DFT results

Task: estimate the r2SCAN meta-GGA result for SrCo2Pb2 [I4/mmm].
Answer: min. optical phonon freq. at Γ (imag. as negative) 56.13 cm-1

Q: What does DFT-LDA give for InGaTe5 [Cmc2_1] (remark: doubtful)?
A: The harmonic mean of the directional hole effective masses is 0.731 m_0.

Task: estimate the PET-OMat-S (machine-learned potential) result for BaPbNb2O6 [Fm-3m] (at 7.5 GPa).
Answer: min. optical phonon freq. at Γ (imag. as negative) 39.44 cm-1

Q: What does r2SCAN meta-GGA give for BaSrMgB2S6 [Cm] (-2% biaxial strain in the (100) plane)?
A: The strain energy is 6.444 meV/atom and the mean in-plane normal stress in the tension-positive convention is -2.430 GPa.

Q: What does HSE06 hybrid DFT give for Cu6SnWSe4S4 [Imm2]?
A: The calculated band gap E_g is 1.37 eV.

Q: What does DFT (PBEsol) give for Sr3MgAg2 [P4/mmm]?
A: The min. optical phonon freq. at Γ (imag. as negative) is 48.93 cm-1.

Q: What does HISS give for Mo2Ag2Cu [I4mm] (+1.6% uniaxial strain along [001])?
A: The DOS within ~0.2 eV of E_F is 0.585 states/eV per atom, the strain energy is 1.782 meV/atom and the uniaxial stress σ (positive in tension) is 1.752 GPa.

Q: What does PET-OMat-S (machine-learned potential) give for La3AuS6 [P-1] (-1.2% biaxial strain in the (001) plane)?
A: The min. optical phonon freq. at Γ (imag. as negative) is 30.64 cm-1.

Task: estimate the AM05 result for TiAu4 [I4/m] (+2.4% biaxial strain in the (110) plane) (remark: without LO-TO splitting).
Answer: highest-frequency Γ mode without LO–TO splitting 204 cm-1

Q: What does DFT (PBEsol) give for Ba2Cu3AgO4 [C2/m] (at 4.5 GPa) (remark: without LO-TO splitting)?
A: The highest-frequency Γ mode without LO–TO splitting is 645 cm-1.

Experiment gives AlSb (F-43m) a volume of 28.86 Å³/atom (diffraction).
Q: What does r2SCAN meta-GGA give for AlSb [P42/mnm]?
A: The atomic volume is 31.0 Å3/atom.

Task: estimate the MS-PBEl result for BaSnWO6 [P312].
Answer: electron band mass 0.70 m_0

Q: What does DFT (PBEsol) give for Mg9InAl2 [P4/mmm]?
A: The DOS within ~0.4 eV of E_F is 0.417 states/eV per atom.

Task: estimate the revTPSS result for lithium tetraselenophosphate [P-43m].
Answer: formation energy from the elements -0.83 eV/atom

Q: What does optPBE-vdW give for Hf2VW [Fm-3m] (on the lattice of Nb2VW)?
A: The DOS within ~0.2 eV of E_F is 1.421 states/eV per atom, the mean magnitude of the group velocity on the Fermi surface is 3.907 10⁵ m/s, the spin polarisation in the vicinity of the Fermi level is -12.54 % and the highest spin moment of any atom is 1.604 Bohr magnetons.

Task: estimate the HSE06+D3(BJ) result for Sn3S2Se4 [Cm] (+0.5% biaxial strain in the (001) plane).
Answer: calculated minimum direct band gap 1.506 eV

Q: What does r2SCAN meta-GGA give for KCa2TaO5 [Immm] (remark: without LO-TO splitting)?
A: The highest-frequency Γ mode without LO–TO splitting is 745 cm-1.

Task: estimate the PET-OMat-S (machine-learned potential) result for BeZn4S4Se [Imm2].
Answer: B_0 70 GPa

Task: estimate the HSE06 hybrid DFT result for rubidium hafnium chloride [P-3m1] (on the lattice of Rb2TiCl6).
Answer: calculated minimum direct band gap 5.382 eV

Q: What does DFT (PBEsol) give for ordered K0.5Rb0.5TlO [Cm]?
A: The ε(0) is 10.3.

Task: estimate the PET-OMAD-S (machine-learned potential) result for Ca2Mg3Cu [R-3m].
Answer: shear modulus (VRH average) 18.43 GPa, isotropic Young's modulus in the Voigt–Reuss–Hill (VRH) scheme 46.88 GPa, second-order elastic constant C11 59.42 GPa, second-order elastic constant C12 24.38 GPa, second-order elastic constant C13 19.51 GPa and second-order elastic constant C33 62.13 GPa

Task: estimate the r2SCAN meta-GGA result for Be2Cd3S3Te2 [R3m].
Answer: formation energy from the elements -0.62 eV/atom

In the lab, unstrained PbSe (NaCl type, Fm-3m) shows a zone-centre TO phonon of 44 cm⁻¹ (77 K).
Q: What does PET-OMat-S (machine-learned potential) give for rock-salt lead selenide (+5.4% shear strain between [001] and [110]) (remark: without LO-TO splitting)?
A: The highest-frequency Γ mode without LO–TO splitting is 41 cm-1.

Task: estimate the PET-OMAD-S+D3(BJ) (machine-learned potential) result for Ca2AsPS6 [R3].
Answer: atomic volume 22.0 Å3/atom